{"formula": "NbWS4", "sg": "P-6m2", "case": "(0001) in-plane biaxial strain of +4.5%", "xc": "PBE+D3(BJ)", "DOS within ~0.2 eV of EF [states/eV per atom]": 0.487, "ΔE vs. the undeformed cell [meV atom⁻¹]": 58.21, "mean in-plane normal stress in the tension-positive convention [GPa]": 10.41}
{"formula": "KNaI2", "sg": "R-3m", "case": "(0001) in-plane biaxial strain of +1.5%", "xc": "r2SCAN meta-GGA", "ΔE vs. the undeformed cell [meV atom⁻¹]": 1.061, "mean in-plane normal stress in the tension-positive convention [GPa]": 0.284}
{"formula": "NbS2", "sg": "P-3m1", "xc": "GFN1-xTB (tight binding)", "remark": "without LO-TO splitting", "highest optical phonon frequency at Γ [cm⁻¹]": 353, "lab value": "NbS2 (3-layer polytype, R3m): highest zone-centre phonon = 450 cm⁻¹ (Raman spectroscopy)"}
{"formula": "BaMnOF4", "sg": "Fdd2", "xc": "PBE+U", "volume [Å³/atom]": 14.7}
{"formula": "Ba3Mn4Bi8", "sg": "P-1", "xc": "DFT (PBE)", "magnetic moment per atom [μB per atom]": 0.00}
{"formula": "WTiO4", "sg": "P-6m2", "xc": "vdW-DF2", "remark": "doubtful: it includes the strain energy of another functional's geometry", "E_form [eV/atom]": -2.46}
{"formula": "Y3Au3Sb4", "sg": "I-43d", "xc": "r2SCAN meta-GGA", "volume [Å³/atom]": 24.3, "lab value": "volume = 23.66 Å³/atom (diffraction)"}
{"formula": "Ni2Cu3Al3", "sg": "P4mm", "xc": "r2SCAN meta-GGA", "DOS within ~0.2 eV of EF [states/eV per atom]": 0.378}
{"formula": "FeAlF5", "sg": "Immm", "xc": "PBEsol+U", "magnetic moment per atom [μB per atom]": 0.57}
{"formula": "sodium chromium oxide", "sg": "R-3m", "xc": "DFT (PBEsol)", "remark": "doubtful", "DOS within ~0.2 eV of EF [states/eV per atom]": 0.151, "degree of spin polarisation around EF [%]": 78.13}
{"formula": "wurtzite gallium(III) antimonide", "sg": "P63mc", "case": "input structure: wurtzite (B4)", "xc": "PET-MAD-S 1.6 (machine-learned potential)", "energy per atom referenced to the Pm-3m structure [meV atom⁻¹]": -500.7}
{"formula": "K2NiF4-type Rb2MgF4", "xc": "HSE06@PBE", "calculated smallest direct gap [eV]": 8.834}
{"formula": "nitratine (nitrate of soda)", "sg": "R-3c", "case": "(0001) in-plane biaxial strain of +0.75%", "xc": "GLLB-SC", "calculated band gap Eg [eV]": 5.66}
{"formula": "diantimony trisulfide", "sg": "R-3m", "xc": "PBE+D3(BJ)", "calculated smallest direct gap [eV]": 0.208, "lab value": "Sb2S3 (Pnma): smallest direct gap = 1.72 eV (single crystal, direct, optical absorption)"}
{"formula": "NbMoSe3S", "sg": "P3m1", "xc": "DFT (PBEsol)", "density of states at the Fermi energy [states/eV per atom]": 0.481}
{"formula": "cubic strontium titanium trioxide", "case": "(001) in-plane biaxial strain of -1.6%", "xc": "GW (G0W0@PBE)", "calculated smallest direct gap [eV]": 3.753, "lab value": "unstrained SrTiO3 (Pm-3m): smallest direct gap = 3.74 eV (photoelectrolysis quantum efficiency)"}
{"formula": "Ge3Si11", "sg": "Imm2", "case": "-1.5% uniaxial strain along [100]", "xc": "GFN1-xTB (tight binding)", "remark": "doubtful: the gap is so narrow that the bands may be inverted", "hole conductivity effective mass (directional harmonic mean) [m_e]": 0.277}
{"formula": "In3Se2S", "sg": "Cm", "case": "(100) in-plane biaxial strain of +2%", "xc": "PBE0@PBE", "calculated band gap Eg [eV]": 1.51}
{"formula": "FeRhPtAl", "sg": "Pmmm", "case": "+3% [010] uniaxial strain, lateral dimensions fixed", "xc": "DFT (PBEsol)", "remark": "doubtful", "ΔE vs. the undeformed cell [meV atom⁻¹]": 10.64}
{"formula": "nickel monoarsenide", "sg": "Cmc21", "xc": "DFT (PBE)", "volume [Å³/atom]": 14.5, "lab value": "volume = 14.27 Å³/atom (diffraction)"}
{"formula": "AlCl3", "sg": "C2/m", "case": "at 1 GPa", "xc": "PBE+D3(BJ)", "remark": "without LO-TO splitting", "highest optical phonon frequency at Γ [cm⁻¹]": 445}
{"formula": "Mg6CoNi2", "sg": "P2", "xc": "DFT (PBEsol)", "unit cell dimension a [angstrom]": 5.120, "lattice constant b [angstrom]": 13.10, "c-axis lattice parameter [angstrom]": 5.127, "ρ [g cm⁻³]": 3.577, "mean nearest-neighbour (NN) spacing [angstrom]": 2.613, "cell angle beta (conventional cell) [deg]": 119.6}
{"formula": "tungsten(IV) telluride", "sg": "Pa-3", "xc": "r2SCAN+rVV10+SOC", "DOS within ~0.4 eV of EF [states/eV per atom]": 1.127, "Voigt–Reuss–Hill shear modulus [GPa]": 51.76, "Young's modulus (Voigt–Reuss–Hill average) [GPa]": 134.1, "energy per atom referenced to the Pmn21 structure [meV atom⁻¹]": 498.7, "Hill-averaged Poisson ratio": 0.296, "longitudinal acoustic velocity (polycrystalline average) [km/s]": 4.243, "lab value": "WTe2 (Pmn21): Young's modulus = 149.1 GPa (monolayer)"}
{"formula": "Cd2SSe", "sg": "P3m1", "case": "-3.6% biaxial strain in the (0001) plane", "xc": "Stillinger-Weber (force field)", "ΔE vs. the undeformed cell [meV atom⁻¹]": 28.09, "mean in-plane normal stress in the tension-positive convention [GPa]": -4.952}
{"formula": "HfZrTi2O8", "sg": "C2/m", "case": "under uniaxial strain of -1.5% in the [001] direction", "xc": "GLLB-SC", "calculated band gap Eg [eV]": 4.19}
{"formula": "Hf3NbN4", "sg": "C2/m", "case": "(010) in-plane biaxial strain of -2.4%", "xc": "DFT (PBEsol)", "DOS within ~0.2 eV of EF [states/eV per atom]": 0.322, "mean in-plane normal stress in the tension-positive convention [GPa]": -14.96}
{"formula": "MgCdSSe", "sg": "P3m1", "case": "+2.4% biaxial strain in the (10-10) plane", "xc": "DFT (PBE)", "ΔE vs. the undeformed cell [meV atom⁻¹]": 6.484, "mean in-plane normal stress in the tension-positive convention [GPa]": 1.725}
{"formula": "ZnHgSeTe", "sg": "Pmm2", "xc": "DFT (PBE)", "B0 [GPa]": 43}
{"formula": "cubic Laves phase LaAl2", "sg": "Fd-3m", "case": "at 3 GPa", "xc": "DFT (PBEsol)", "lowest optical-branch frequency at the BZ center (negative for an imaginary mode) [cm⁻¹]": 110.6}
{"formula": "Mo2SSe3", "sg": "P3m1", "xc": "GFN1-xTB (tight binding)", "remark": "doubtful: it relaxed to a cell whose proportions differ from the given one's by over 8%", "volume [Å³/atom]": 19.6}
{"formula": "GeSiO4", "sg": "I41md", "xc": "MACE-MPA-0+D3(BJ) (machine-learned potential)", "volume [Å³/atom]": 8.7}
{"formula": "Zn2PI", "sg": "Cm", "case": "at the lattice parameters of Mn2PI", "xc": "DFT (PBE)", "mean nearest-neighbour (NN) spacing [angstrom]": 2.540, "mean bond length between the Zn site and its 3 nearest neighbours [angstrom]": 2.476}